r2SCAN+rVV10 predicts that Bi2ScO4I (P4/mmm, no. 123) has an average volume per atom of 17.2 A^3/atom.
DFT-r2SCAN gives Li3Mg2Be2Al3S10 (I-42d) an average volume per atom of 19.1 A^3/atom.
DFT-r2SCAN predicts that Ce3SiN4 (I4/mcm, no. 140) has an average volume per atom of 14.9 A^3/atom.
DFT-r2SCAN gives ZrNi4P2 (P42/mnm, no. 136) an average volume per atom of 12.0 A^3/atom.
r2SCAN+rVV10 predicts that Sc4GeS2 (Cmcm) has an average volume per atom of 19.2 A^3/atom.
DFT-r2SCAN gives Ti2BO (P-6m2, no. 187) an average volume per atom of 10.2 A^3/atom.
DFT-HSE06 predicts that Ag2BiBrClF3 (P-1, no. 2) has an average volume per atom of 24.9 A^3/atom.
DFT-r2SCAN gives W6Al4Ge3Si4 (I4/mmm, no. 139) an average volume per atom of 14.5 A^3/atom.
r2SCAN+rVV10 gives BaHgPF (P4/nmm, no. 129) an average volume per atom of 22.0 A^3/atom.
DFT-r2SCAN gives La2NS (R-3m, no. 166) an average volume per atom of 21.9 A^3/atom.
r2SCAN+rVV10 gives BaHf6N8 (P2/c) an average volume per atom of 14.1 A^3/atom.
DFT-HSE06 gives Mg7Cd8Zn16SnTe32 (P-42m, no. 111) an average volume per atom of 32.0 A^3/atom.
DFT-r2SCAN gives calcium tetrafluoroborate (I-4m2, no. 119) an average volume per atom of 12.2 A^3/atom. Experiment gives Ca(BF4)2 (Pbca) a volume of 12.56 Å³/atom (diffraction).
DFT-r2SCAN predicts that Nb2SnB2 (Pmmn) has an average volume per atom of 14.3 A^3/atom.
r2SCAN+rVV10 predicts that Cu2SiSe3 (Cmc21, no. 36) has an average volume per atom of 20.4 A^3/atom.
DFT-r2SCAN gives Pt3Pb7 (Im-3m, no. 229) an average volume per atom of 25.4 A^3/atom.
DFT-r2SCAN gives Zn2TeS (Cm) an average volume per atom of 23.8 A^3/atom.
DFT-r2SCAN gives Fe2TaSi (Fm-3m, no. 225) an average volume per atom of 12.4 A^3/atom.
DFT-r2SCAN gives YAl3C3 (R3m, no. 160) an average volume per atom of 12.5 A^3/atom.
DFT-HSE06 predicts that Zn4GaAl5S12 (P1, no. 1) has an average volume per atom of 21.8 A^3/atom.
r2SCANh gives In8Ga24BiP31 (R3m, no. 160) an average volume per atom of 21.7 A^3/atom.
r2SCAN+rVV10 gives Cs2Ta2Te3S3 (C2) an average volume per atom of 32.3 A^3/atom.
DFT-r2SCAN predicts that KTaN2 (R3, no. 146) has an average volume per atom of 21.1 A^3/atom.
r2SCAN+rVV10 gives copper tungsten selenide (I-42m, no. 121) an average volume per atom of 23.5 A^3/atom.